Calculated properties

Crystal  Space group  Case  measured  Theory  Remark  Calculated min. direct gap [eV]
SnSSe  Pm  sheet, 2 layers  -  HSE06@PBE  -  1.543
ZnGeBr6  R3  sheet, 3 layers  -  HSE06@PBE  -  2.406
ZnSnSb2  I-42d  -  band gap = 0.4 eV  HSE03  -  0.355
SnGeTe2  Cm  (010) surface, 8.6 Å film  -  HSE06@PBE  -  1.194
ordered W0.5Mo0.5O3  No. 6  -  -  HSE06@PBE  -  3.905
(100) ordered Si0.5Ge0.5 surface  No. 45  13.5 Å film with H-terminated surfaces  -  r2SCAN+rVV10  doubtful: the gap is so narrow that the bands may be crossed or inverted  0.071
epsilon-indium(II) selenide  -  nanosheet, 1L  InSe (P-6m2): optical gap = 1.9 eV (film, 2 layers, 300 K, photoluminescence)  PBE0@PBE  -  3.055
(110) ordered PbSe0.5S0.5 surface  No. 123  6.1 Å thin film  bulk PbSe0.5S0.5 (alloy, Fm-3m): band gap = 0.33 eV (300 K)  DFT-LDA  -  1.327
BaHCl  -  (100) film, about 9 Å thick, with Ca for the outermost Ba  -  PBE0@PBE  -  6.030
(10-10) wurtzite aluminium nitride surface  -  13.5 Å thin film  bulk AlN (P63mc): band gap = 6.28 eV  DFT-LDA  -  2.931
(100) hafnium(IV) oxide surface  No. 29  5.2 Å thin film  bulk HfO2 (phase not stated): smallest direct gap = 5.9 eV  HSE06@PBE  -  5.936
Sr2F3Cl  No. 160  -  -  GLLB-SC  -  10.66
CuPt-ordered InAlP2  R3m  (11-20) surface, 4.0 Å film  Al0.5In0.5P (alloy, F-43m): smallest direct gap = 2.61 eV (film, 6e+17 carriers per cm³, p-type cladding layer in laser structure, photoreflectance)  WC  -  2.145
(001) rock-salt sodium fluoride surface  -  6.8 Å thin film  bulk NaF (NaCl structure, Fm-3m): band gap = 11.6 eV  HSE06@PBE  -  7.798
(11-20) 4H-zinc monosulfide surface  No. 186  5.8 Å thin film  bulk ZnS (4H, P63mc): band gap = 3.85 eV  HSE06@PBE  -  3.743
(110) ordered Ge0.4Si0.6 surface  No. 12  7.7 Å film with H-terminated surfaces  -  HSE06 hybrid DFT  -  2.351
(100) lanthanum aluminium oxide surface  No. 140  8.1 Å thin film  bulk LaAlO3 (R-3c): band gap = 5.6 eV (single crystal, optical measurement)  DFT (PBE)  -  3.792
SO6I2  No. 15  -  -  DFT (PBEsol)  -  1.954
(11-20) SrZn2Sb2 surface  No. 164  4.5 Å thin film  bulk SrZn2Sb2 (P-3m1): band gap = 0.27 eV (polycrystal, thermal gap from the Seebeck maximum)  AM05  -  1.817
(001) rock-salt scandium(III) nitride surface  -  4.5 Å thin film  bulk ScN (rock-salt, Fm-3m): smallest direct gap = 2.1 eV  DFT (PBEsol)  -  0.368
(110) zinc-blende boron monophosphide surface  -  8.0 Å thin film  BP (F-43m): smallest direct gap = 4.25 eV (film, photo- and electroreflectance)  r2SCAN meta-GGA  -  1.434
(11-20) InAl2P3 surface  No. 156  8.0 Å thin film  -  DFT (PBE)  -  1.609
GaAl2P3  No. 156  -  -  HSE06@PBE  -  2.959
GeSc2Se2Te2  No. 44  -  -  HSE06 hybrid DFT  -  0.873
(11-20) Pb4SnS2Te3 surface  No. 166  8.8 Å thin film  -  DFT (PBEsol)  -  0.973
SnPtS4  No. 12  nanosheet, 1L  -  HSE06@PBE  -  2.578
(100) KAuS surface  No. 63  9.4 Å thin film  -  WC  -  1.998
(100) In2GaP3 surface  No. 119  10.1 Å thin film  -  HSE06@PBE  -  1.896
(110) YPbPSe surface  No. 123  11.8 Å thin film  -  DFT (PBE)  -  0.187
(100) ordered Mg0.4Cd0.4Hg0.2Te0.2Se0.8 surface  No. 5  14.5 Å thin film  -  DFT (PBEsol)  doubtful: the cells may differ in a second way, such as a distortion that only some of them made, so their differences needn't come from the stated change  0.989
(001) AgAsO2 surface  No. 5  18.9 Å thin film  -  r2SCAN meta-GGA  -  2.767
(001) BC8 carbon surface  -  4.5 Å film with H-terminated surfaces  bulk C (diamond, Fd-3m): smallest direct gap = 7.35 eV  PBE0@PBE  -  4.408